## CaS3 (space group Aea2)
RPA@r2SCAN results
enthalpy of formation: -1.25 eV atom⁻¹

## AuAlSeS (space group #28)
rVV10 results
hole effective mass m_h* harmonically averaged over directions: 0.340 mₑ
polycrystalline shear modulus in the Voigt-Reuss-Hill approximation: 15.01 GPa
isotropic Young's modulus in the Voigt–Reuss–Hill (VRH) scheme: 37.98 GPa
max. Γ phonon freq. (computed cell): 458.9 cm-1
ΔH_mix relative to AuAlS2 (Pccm) and AuAlSe2 (Pccm): 1.826 meV atom⁻¹
ν (Hill average): 0.266

## delafossite ScCuO2 (space group R-3m), -2.4% uniaxial strain along [0001]
PBEsol results
softest optical mode frequency at q = 0 (negative if unstable): 127.7 cm-1
orientation-averaged phonon thermal conductivity at 300 K: 10.89 W m⁻¹ K⁻¹
lattice thermal conductivity perpendicular to the c axis at 300 K: 11.98 W m⁻¹ K⁻¹
average lattice thermal conductivity of the isotopically pure crystal at 300 K: 10.97 W m⁻¹ K⁻¹

## Mg3ZnO4 (space group P4/mmm), -4.5% uniaxial strain along [100]
B1WC results
computed bandgap: 4.16 eV

## BaSrN2Cl (space group P-1)
r2SCAN results
atomic volume: 21.7 A^3/atom

## In3BP3Sb (space group Amm2)
r2SCAN+D3(BJ) results
atomic volume: 23.4 A^3/atom

## HfSn2GeO8 (space group Cmm2)
r2SCAN+D3(BJ) results
softest optical mode frequency at q = 0 (negative if unstable): 97.42 cm-1
ε_∞ (isotropic average): 4.173
orientationally averaged refractive index in the long-wavelength limit: 2.043

## Ga4AlN5 (space group #44)
r2SCAN0 results
computed bandgap: 4.41 eV
measured: Al0.2Ga0.8N (alloy, P63mc): band gap = 3.81 eV (film, photoluminescence peak)